[DFT-PBE] ordered Mg0.25Hg0.25Zn0.5S (P3m1), under biaxial strain of +2.4% in the (0001) plane, other dimensions fixed: computed bandgap = 0.9 eV
[DFT-PBE] ordered Ge0.5Si0.5O2 (P21), +1.6% strain applied along the [001] axis: computed bandgap = 4.2 eV
[DFT (LDA)] Ge2BiSb3Se8 (Pm): computed bandgap = 0.0 eV
[DFT-PBE] PdPtCu6 (Fm-3m): computed bandgap = 0.0 eV
[DFT (LDA)] 2H-WTe2: computed bandgap = 0.7 eV [expt.: WTe2 (1T' monolayer, Pmn21): band gap 0.06 eV (monolayer, film, doped, ARPES)]
[DFT-PBE] ordered In0.2Ga0.4Al0.4As (Cm): computed bandgap = 0.5 eV
[rSCAN] ordered CuInS0.5Se1.5 (C2), ε_biax = +4.5% in the (100) plane (remark: doubtful: the gap is so narrow that the bands may be crossed or inverted): computed bandgap = 0.0 eV [expt.: CuInS0.5Se1.5 (alloy, I-42d): band gap 1.1 eV (film, 295 K, optical transmission)]
[vdW-DF] IrCo4Al7 (Pmmm): computed bandgap = 0.0 eV